Calculated properties

Pb2SnTiO6 in Fm-3m, cubic, ε_biax = +2.25% in the (001) plane
functional: r²SCAN
volume: 13.3 Å3/atom

FeSn4 in P4/mcc
functional: HSE03
volume: 22.4 Å3/atom

PtPd2Ni6 in C2/m
functional: EAM (force field)
volume: 12.2 Å3/atom

enargite-type copper selenophosphate, ε_biax = -3% in the (001) plane
functional: r²SCAN
volume: 19.6 Å3/atom
measured: unstrained Cu3PSe4 (Pmn21): volume = 20.39 Å³/atom (diffraction)

β-mercury sulfide, +2.4% [110] uniaxial strain
functional: SevenNet-l3i5 (machine-learned potential)
volume: 27.2 Å3/atom
measured: unstrained HgS (F-43m): volume = 25.05 Å³/atom (diffraction)

SbS2 in C2/m, monoclinic
functional: rev-vdW-DF2
volume: 23.3 Å3/atom

InGaAlP3 in I4mm, tetragonal
functional: PET-MAD-S 1.6 (machine-learned potential)
volume: 19.4 Å3/atom

Cu5Co3PtNi in P4mm, tetragonal
functional: PBEsol
volume: 11.5 Å3/atom